{"compound": "ditantalum pentoxide", "space_group": "Pmmn", "system": "+0.75% uniaxial strain parallel to [010]", "method": "DFT-PBEsol", "average volume per atom [Å³ per atom]": 14, "expt.": "unstrained Ta2O5 (Pmmm): volume 12.73 Å³/atom (diffraction)"}
{"compound": "AgCl₂Li", "space_group": "R3̄m", "system": "-3% uniaxial strain parallel to [0001]", "method": "DFT (r2SCAN)", "mh* (harmonic average over directions) [m₀]": 1.087, "energy relative to the unstrained structure [meV atom⁻¹]": 2.065, "longitudinal stress in uniaxial tension (+) or compression (−) [GPa]": -1.111}
{"compound": "AlFMn₂O₃", "space_group": "Pnma", "method": "DFT (r2SCAN)", "highest spin magnetic moment among all atomic sites [μ_B]": 4.580}
{"compound": "elemental iron", "space_group": "Fm3̄m", "method": "SevenNet-l3i5 (machine-learned potential)", "average volume per atom [Å³ per atom]": 11, "expt.": "Fe (Im-3m): volume 11.84 Å³/atom (diffraction)"}
{"compound": "A15 AlV₃", "system": "collinear AFM, moments changing sign from one (111) plane to the next", "method": "DFT-PBEsol", "remark": "doubtful: it includes the strain energy of another functional's geometry", "energy relative to the ferromagnetically initialized configuration [meV per V atom]": -5.34}
{"compound": "HfO₃SZr", "space_group": "Pmm2", "system": "cell parameters taken from HfZrO₃Se", "method": "PBE0@PBE", "calculated minimum direct energy gap [eV]": 3.749}
{"compound": "Al₈C₃Sn₃", "space_group": "C2/m", "method": "DFT-PBEsol", "average volume per atom [Å³ per atom]": 17}
{"compound": "MnZnSSe", "space_group": "Cm", "method": "DFT-PBEsol", "remark": "doubtful: it includes the strain energy of another functional's geometry", "formation energy per atom [eV per atom]": -0.6}